DFT results

Formula & Symmetry & System & Theory & Remark & Result & measured \\
\hline
B2 NiMn & Pm-3m & - & DFT-r2SCAN & - & cell volume per atom 12 Å3/atom & volume 13.23 Å³/atom (diffraction) \\
HfGe & Fm-3m & - & DFT-HSE06 & doubtful: it includes the strain energy of another functional's geometry & enthalpy of formation -0.7 eV atom⁻¹ & - \\
LaAg2Al3 & P6/mmm & on the lattice of LaPd2Al3 & HSE12s & - & theoretical VBM–CBM gap 0.0 eV & - \\
Eu2Au4ZnGaIn2 & C222 & - & DFT-PBEsol & doubtful & density of states within about 0.2 eV of the Fermi energy 1.240 states/eV per atom & - \\